Q: What does r2SCAN meta-GGA give for Al4 Co1 Ni2 (R-3m)?
A: The volumetric mass density is 4.686 g/cm^3, the mean NN distance is 2.352 Å, the unit-cell edge length a is 3.887 Å, the lattice constant c is 23.10 Å and the mean bond length between the Co site and its 8 nearest neighbours is 2.423 Å.

Q: What does DFT (PBEsol) give for Fe6 In1 Ta1 (P4/mmm)?
A: The volumetric mass density is 10.29 g/cm^3, the mean NN distance is 2.562 Å, the unit-cell edge length a is 3.623 Å, the lattice constant c is 7.759 Å and the mean bond length between the In site and its 12 nearest neighbours is 2.622 Å.

Q: What does DFT (PBEsol) give for Co1 Fe4 Pd3 (P4/mmm)?
A: The volumetric mass density is 9.863 g/cm^3, the mean NN distance is 2.561 Å, the unit-cell edge length a is 2.680 Å, the lattice constant c is 14.10 Å and the mean bond length between the Pd site and its 12 nearest neighbours is 2.658 Å.

Q: What does DFT (PBEsol) give for NiAgCu6 (Pmm2)?
A: The volumetric mass density is 9.538 g/cm^3, the mean NN distance is 2.497 Å, the unit-cell edge length a is 2.599 Å, the length of lattice vector b is 8.373 Å, the lattice constant c is 4.383 Å and the mean bond length between the Ni site and its 12 nearest neighbours is 2.527 Å.

Q: What does r2SCAN meta-GGA give for Cu2 Li1 Sc4 Zn1 (R-3m)?
A: The volumetric mass density is 4.368 g/cm^3, the mean NN distance is 2.832 Å, the unit-cell edge length a is 4.661 Å, the lattice constant c is 22.99 Å and the mean bond length between the Li site and its 8 nearest neighbours is 2.887 Å.

Task: estimate the r2SCAN meta-GGA result for Lu6NiIn2 (P-62m).
Answer: volumetric mass density 9.758 g/cm^3, mean NN distance 2.988 Å, unit-cell edge length a 8.477 Å, lattice constant c 3.659 Å and mean bond length between the Ni site and its 6 nearest neighbours 2.733 Å

Task: estimate the rVV10 result for C6H9N3S2 (P2_1).
Answer: volumetric mass density 1.348 g/cm^3, mean NN distance 1.186 Å, unit-cell edge length a 6.057 Å, lattice constant c 10.29 Å, angle between the a and c axes of the conventional cell 92.37 degrees and average first-shell bond length around the S site 1.689 Å

Task: estimate the HSE06 hybrid DFT result for Ba3CaTe2Se2 (Pm).
Answer: volumetric mass density 4.823 g/cm^3 and mean NN distance 3.249 Å

Task: estimate the r2SCAN meta-GGA result for S1 Sn1 Sr3 (Pm-3m).
Answer: volumetric mass density 3.825 g/cm^3, mean NN distance 3.054 Å, unit-cell edge length a 5.642 Å and mean bond length between the S site and its 6 nearest neighbours 2.821 Å

Q: What does r2SCAN+D3(BJ) give for C7H5BrTe2 (P2_1)?
A: The volumetric mass density is 3.175 g/cm^3, the mean NN distance is 1.364 Å, the unit-cell edge length a is 4.145 Å, the length of lattice vector b is 6.393 Å, the lattice constant c is 16.78 Å and the angle between the a and c axes of the conventional cell is 93.66 degrees.

Q: What does HSE06 hybrid DFT give for Li2MgI4 (P-1)?
A: The volumetric mass density is 4.233 g/cm^3, the mean NN distance is 2.921 Å, the unit-cell edge length a is 8.393 Å, the length of lattice vector b is 8.415 Å and the lattice constant c is 8.433 Å.

Task: estimate the r2SCAN meta-GGA result for TiCoIrPt (P4222).
Answer: volumetric mass density 14.28 g/cm^3, mean NN distance 2.590 Å, unit-cell edge length a 6.343 Å, lattice constant c 5.713 Å and mean bond length between the Pt site and its 8 nearest neighbours 2.697 Å

Q: What does DFT (PBEsol) give for Au1 O2 Pt1 (P2/m)?
A: The volumetric mass density is 12.60 g/cm^3, the mean NN distance is 2.078 Å, the length of lattice vector b is 3.087 Å, the lattice constant c is 6.171 Å, the angle between the a and c axes of the conventional cell is 101.5 degrees and the mean bond length between the Au site and its 2 nearest neighbours is 2.346 Å.

Q: What does rev-vdW-DF2 give for ZrTe3 (zirconium tritelluride) (P2_1/m)?
A: The volumetric mass density is 6.778 g/cm^3, the mean NN distance is 2.927 Å, the unit-cell edge length a is 5.933 Å, the length of lattice vector b is 3.887 Å, the lattice constant c is 10.16 Å and the angle between the a and c axes of the conventional cell is 97.70 degrees.
Measurements on it find a density of 6970 kg/m³ and a = 5.89, b = 3.93, c = 10.09 Å (monoclinic ZrTe3 chain structure, on the paper's own axes).

Task: estimate the DFT (PBEsol) result for Ni2Fe2Co2Pd (Pm) (Pm order with 42% unlike pairs).
Answer: volumetric mass density 9.467 g/cm^3, mean NN distance 2.471 Å, unit-cell edge length a 4.364 Å, length of lattice vector b 2.545 Å, lattice constant c 14.41 Å and angle between the a and c axes of the conventional cell 96.33 degrees

Task: estimate the r2SCAN meta-GGA result for Ag1 Cu3 Pd1 (C2/c).
Answer: volumetric mass density 10.09 g/cm^3, mean NN distance 2.594 Å, unit-cell edge length a 4.458 Å, length of lattice vector b 13.77 Å, lattice constant c 4.461 Å and angle between the a and c axes of the conventional cell 103.2 degrees

Task: estimate the r2SCAN meta-GGA result for CdAsP (C2).
Answer: volumetric mass density 5.062 g/cm^3, mean NN distance 2.384 Å, unit-cell edge length a 4.595 Å, length of lattice vector b 11.17 Å, lattice constant c 6.010 Å and angle between the a and c axes of the conventional cell 111.8 degrees

Task: estimate the r2SCAN meta-GGA result for Ca1 Mg6 Pd1 (P4/mmm).
Answer: volumetric mass density 2.405 g/cm^3, mean NN distance 2.843 Å, unit-cell edge length a 4.454 Å, lattice constant c 10.18 Å and average first-shell bond length around the Mg site 3.024 Å

Q: What does r2SCAN meta-GGA give for Co2 Mo1 Ti1 (P4/mmm) (at a pressure of 10 GPa)?
A: The volumetric mass density is 8.896 g/cm^3, the mean NN distance is 2.560 Å and the d_min(Mo–any atom) is 2.560 Å.

Task: estimate the r2SCAN meta-GGA result for Al3 Co1 Ti2 (R-3m).
Answer: volumetric mass density 4.472 g/cm^3, mean NN distance 2.582 Å, unit-cell edge length a 5.066 Å, lattice constant c 11.81 Å and mean bond length between the Ti site and its 16 nearest neighbours 2.955 Å

Q: What does r2SCAN+rVV10 give for Mo3 Pt1 S4 Te4 (P2/m)?
A: The volumetric mass density is 6.185 g/cm^3, the mean NN distance is 2.516 Å, the unit-cell edge length a is 7.387 Å, the length of lattice vector b is 3.473 Å, the lattice constant c is 11.77 Å and the angle between the a and c axes of the conventional cell is 94.42 degrees.

Task: estimate the r2SCAN meta-GGA result for Al3 Co1 Ru2 (P4/mmm).
Answer: volumetric mass density 7.473 g/cm^3, mean NN distance 2.532 Å, unit-cell edge length a 2.940 Å, lattice constant c 8.792 Å and mean bond length between the Ru site and its 14 nearest neighbours 2.726 Å

Task: estimate the r2SCAN meta-GGA result for ordered Ti0.75Zr0.25C (Cmmm).
Answer: volumetric mass density 5.369 g/cm^3, mean NN distance 2.194 Å, unit-cell edge length a 6.275 Å, length of lattice vector b 8.871 Å, lattice constant c 3.143 Å and mean bond length between the Zr site and its 6 nearest neighbours 2.269 Å

Task: estimate the r2SCAN meta-GGA result for Ti3NbC2N2 (R-3m).
Answer: volumetric mass density 5.907 g/cm^3, mean NN distance 2.145 Å, unit-cell edge length a 3.061 Å, lattice constant c 29.99 Å and mean bond length between the Ti site and its 6 nearest neighbours 2.149 Å

Task: estimate the DFT (PBEsol) result for F6 K2 Na1 U1 (Fm-3m).
Answer: volumetric mass density 4.105 g/cm^3, mean NN distance 2.435 Å, unit-cell edge length a 9.018 Å and mean bond length between the F site and its 2 nearest neighbours 2.255 Å

Task: estimate the r2SCAN meta-GGA result for ordered WMo2Al0.5Ga0.5 (P-1) (P-1-ordered).
Answer: volumetric mass density 11.60 g/cm^3, mean NN distance 2.544 Å, unit-cell edge length a 6.976 Å, length of lattice vector b 7.018 Å and lattice constant c 8.575 Å

Task: estimate the DFT (PBEsol) result for HfFe2Al (Pm-3m).
Answer: volumetric mass density 9.997 g/cm^3, mean NN distance 2.534 Å and unit-cell edge length a 5.951 Å

Task: estimate the DFT (PBEsol) result for Ti3VNi4 (P4/mmm).
Answer: volumetric mass density 6.996 g/cm^3, mean NN distance 2.530 Å, unit-cell edge length a 3.113 Å, lattice constant c 10.52 Å and average first-shell bond length around the Ni site 2.666 Å

Task: estimate the DFT (PBEsol) result for Ag1 Mn1 Se4 Ti1 (Imma).
Answer: volumetric mass density 5.829 g/cm^3, mean NN distance 2.521 Å, unit-cell edge length a 7.364 Å, length of lattice vector b 7.615 Å, lattice constant c 10.70 Å and mean bond length between the Se site and its 4 nearest neighbours 2.533 Å

Q: What does DFT (PBEsol) give for Hf2Ir2Co2InGa (I-4)?
A: The volumetric mass density is 14.14 g/cm^3, the mean NN distance is 2.661 Å, the unit-cell edge length a is 6.257 Å and the lattice constant c is 12.52 Å.

Q: What does HSE06 hybrid DFT give for Hg2 S2 Se1 Zn1 (Cmc2_1)?
A: The volumetric mass density is 6.769 g/cm^3, the mean NN distance is 2.441 Å, the unit-cell edge length a is 12.32 Å, the length of lattice vector b is 7.168 Å, the lattice constant c is 6.777 Å and the mean bond length between the Zn site and its 4 nearest neighbours is 2.413 Å.

Task: estimate the DFT (PBEsol) result for Ru4 Ta2 W3 (P-3m1).
Answer: volumetric mass density 15.90 g/cm^3, mean NN distance 2.606 Å, unit-cell edge length a 4.413 Å, lattice constant c 8.160 Å and mean bond length between the Ru site and its 8 nearest neighbours 2.734 Å